TlInTe2 [I-4m2] / WC / calculated smallest valence-to-conduction band gap at the same k-point: 0.587 eV
In$_{2}$Al$_{2}$As$_{3}$Sb [Pmm2, #25] / Hartree-Fock / calculated smallest valence-to-conduction band gap at the same k-point: 6.351 eV
ZrGeO4 [I41/a], +1.5% biaxial strain in the (001) plane / DFT (r2SCAN) / calculated smallest valence-to-conduction band gap at the same k-point: 4.464 eV
WMoS$_{4}$ [P$\bar{6}$m2, #187] / r²SCAN+D3(BJ) / calculated smallest valence-to-conduction band gap at the same k-point: 1.582 eV; vs observed: Mo0.5W0.5S2 (alloy, 2H, P63/mmc): smallest direct gap 1.94 eV (80 K, reflectance spectroscopy)
Pb3SnTe4 [P4/mmm] / mBEEF / calculated smallest valence-to-conduction band gap at the same k-point: 0.473 eV
CaCu2O4 [Pmna] / DD-r²SCANH / calculated smallest valence-to-conduction band gap at the same k-point: 2.653 eV
Na$_{2}$MgHgF$_{6}$ [R3, #146] / GW (G0W0 from PBE) / calculated smallest valence-to-conduction band gap at the same k-point: 6.108 eV
ScSbO$_{4}$ [Cmmm, #65] / Hartree-Fock / calculated smallest valence-to-conduction band gap at the same k-point: 12.36 eV
Pb$_{7}$Se$_{4}$Te$_{3}$ [R3m, #160] / HISS / calculated smallest valence-to-conduction band gap at the same k-point: 1.002 eV
Cs$_{2}$LiScCl$_{6}$ [Fm$\bar{3}$m, #225], at a pressure of 1 GPa / DFT (r2SCAN) / calculated smallest valence-to-conduction band gap at the same k-point: 4.257 eV
RbMgBi [P4/nmm, #129], -1.5% equibiaxial strain in (110) / hybrid DFT (HSE06) / calculated smallest valence-to-conduction band gap at the same k-point: 0.998 eV / total energy per atom referenced to zero strain: 2.273 meV atom⁻¹ / mean in-plane stress (negative in compression): -0.700 GPa
Sn$_{2}$Pb$_{3}$S$_{3}$Se$_{2}$ [R$\bar{3}$m, #166] / r²SCAN+SOC (remark: doubtful: the gap is so narrow that the bands may be crossed or inverted) / calculated smallest valence-to-conduction band gap at the same k-point: 0.099 eV
Sr$_{2}$Sb$_{2}$O$_{2}$S$_{3}$ [C2/m, #12], under biaxial strain of +2.4% in the (001) plane, other dimensions fixed / DD-RSH-CAM / calculated smallest valence-to-conduction band gap at the same k-point: 1.822 eV; vs observed: unstrained Sr2Sb2O2S3 (P21/c): band gap 2.44 eV (powder, diffuse reflectance)
PtSn$_{3}$S$_{7}$Se [R3m, #160] / hybrid DFT (HSE06) / calculated smallest valence-to-conduction band gap at the same k-point: 1.649 eV
GaAlSb$_{2}$ [I$\bar{4}$2d, #122] / mBEEF / calculated smallest valence-to-conduction band gap at the same k-point: 1.122 eV
YAgOS [R$\bar{3}$m, #166] / r²SCAN50 / calculated smallest valence-to-conduction band gap at the same k-point: 4.738 eV
GeSiC$_{2}$ [P$\bar{4}$m2, #115], under biaxial strain of +2.4% in the (001) plane, other dimensions fixed / PBE0 / calculated smallest valence-to-conduction band gap at the same k-point: 3.414 eV
marcasite-type FeSe$_{2}$, +3% equibiaxial strain in (010) / DFT-LDA / calculated smallest valence-to-conduction band gap at the same k-point: 0.583 eV
InGa$_{3}$P$_{2}$Sb$_{2}$ [C2, #5] / revPBE0 / calculated smallest valence-to-conduction band gap at the same k-point: 1.807 eV
gamma-Si3N4 [Fd-3m], +0.8% uniaxial strain along [001] / hybrid DFT (HSE06) / calculated smallest valence-to-conduction band gap at the same k-point: 4.713 eV; vs observed: unstrained Si3N4 (c (cubic), Fd-3m): band gap 4.8 eV
Ti$_{3}$N$_{4}$ [R$\bar{3}$m, #166] / HSEsol / calculated smallest valence-to-conduction band gap at the same k-point: 0.484 eV
In3Al2Sb2As3 [R3m] / hybrid DFT (HSE06) / calculated smallest valence-to-conduction band gap at the same k-point: 0.228 eV
B2NP [I-42d], -2.4% biaxial strain in the (001) plane / B3PW91 / calculated smallest valence-to-conduction band gap at the same k-point: 4.081 eV
ScGa2Al2N5 [R3m] / GW (G0W0 from HSE06) / calculated smallest valence-to-conduction band gap at the same k-point: 4.214 eV
NaGaSeTe [I2$_{1}$2$_{1}$2$_{1}$, #24] / MN12-SX / calculated smallest valence-to-conduction band gap at the same k-point: 2.560 eV
LiLu$_{2}$TaO$_{6}$ [P2$_{1}$/c, #14], in the LiLa$_{2}$TaO$_{6}$ lattice / hybrid DFT (HSE06) / calculated smallest valence-to-conduction band gap at the same k-point: 5.568 eV
NaYSeTe [I2$_{1}$2$_{1}$2$_{1}$, #24], -1.6% equibiaxial strain in (001) / hybrid DFT (HSE06) / calculated smallest valence-to-conduction band gap at the same k-point: 3.351 eV
PbHfO$_{3}$ [R3m, #160] / DFT-LDA / calculated smallest valence-to-conduction band gap at the same k-point: 2.974 eV; vs observed: PbHfO3 (perovskite, Pbam): band gap 3.4 eV (optical measurement)
AgCuAl$_{2}$Se$_{4}$ [I$\bar{4}$, #82] / LC-ωPBE / calculated smallest valence-to-conduction band gap at the same k-point: 7.101 eV / modulus of rigidity (Hill average): 26.35 GPa / VRH-averaged elastic modulus E: 70.39 GPa / C$_{11}$: 94.21 GPa / C$_{12}$: 57.87 GPa / C$_{13}$: 61.06 GPa
In$_{4}$Se$_{3}$S [R3m, #160], +1% strain along [11$\bar{2}$0], no Poisson relaxation / RS-DDH / calculated smallest valence-to-conduction band gap at the same k-point: 1.220 eV
HgMgSe$_{2}$ [Pmc2$_{1}$, #26], +2.4% equibiaxial strain in (001) / vdW-DF3-opt1 / calculated smallest valence-to-conduction band gap at the same k-point: 0.528 eV
Al$_{2}$BAs$_{3}$ [I$\bar{4}$m2, #119], under biaxial strain of +1.5% in the (001) plane, other dimensions fixed / DSH / calculated smallest valence-to-conduction band gap at the same k-point: 1.543 eV